Computed values

formula & symmetry & system & method & remark & result & measured \\
\hline
SnTiO3 & P21/m & on the lattice of PbTiO3 & HSE06 & - & calculated smallest direct gap 3.185 eV & - \\
orthorhombic CaBa₃O₄ & Cmmm & - & SOGGA & - & formation energy -2.60 eV/atom & - \\
cubic Te & Pm-3m & at 4.5 gigapascals & PBEsol & - & lattice constant a 3.084 Å; density 7.223 g/cm³; mean distance to the nearest neighbour 3.084 Å; shortest distance from Te to its first shell of neighbours 3.084 Å; longest distance from Te to its first shell of neighbours 3.084 Å; change in volume -6.352 % & Te (hexagonal chains, P3121) at ambient pressure: density = 6.25 g/cm³ (298 K) \\
tetragonal CaSr₃Br₈ & I4/mmm & [001] axis strained uniaxially by -1.5% & HSE06 & - & volume 32.8 Å³/atom & - \\
PbSn3S4 & Cmmm & - & WC & - & highest zone-centre vibration of the computed cell 236.7 cm⁻¹ & - \\
tetragonal In₂Mg₂BrCl₅ & I4/mmm & - & GAM & - & transverse speed of sound in a polycrystal 2.167 km/s; elastic Debye temperature 239.9 K & - \\
rhombohedral MgCaSe₂ & R-3m & - & PBEsol & - & elastic Debye temperature 347.4 K & - \\
rhombohedral Cu₂LaMg & R-3m & - & PBEsol & doubtful & Drude plasma energy (along c) 3.263 eV & - \\
cubic Al₇Cu & Fm-3m & - & r²SCAN & - & phonon-limited resistivity at 300 K 6.2 μΩ cm & - \\
6H-SiC & P6₃mc & at 5 gigapascals & PBEsol & - & calculated band gap 1.90 eV & SiC (6H, P63mc) at ambient pressure: band gap = 3.0 eV (UV-Vis-NIR transmission) \\
cubic Ir₃W & Pm-3m & - & PBEsol & without LO-TO splitting & highest zone-center phonon frequency 169 cm-1 & - \\
orthorhombic Co₂WTa₃ & Fmm2 & -1.5% isotropic strain within the (001) plane & PBEsol & - & lowest optical phonon at the zone centre (negative if imaginary) 95.20 cm⁻¹ & - \\
BaAg2SnS2Se2 & C2 & +2% biaxial strain in the (001) plane & r²SCAN & - & energy relative to the unstrained cell 3.236 meV/atom; mean in-plane stress, positive in tension 0.933 GPa & - \\
Ni2Al2Ge & P-3m1 & - & HSE06 & - & lowest optical phonon at the zone centre (negative if imaginary) 130.3 cm⁻¹ & - \\
tetragonal AgSrO₂ & P4/mmm & - & PBEsol & - & formation energy -1.55 eV/atom & - \\
NiAs-type TiSe & P63/mmc & - & PET-MAD-S 1.6 (machine-learned potential) & - & lowest optical phonon at the zone centre (negative if imaginary) 171.3 cm⁻¹ & - \\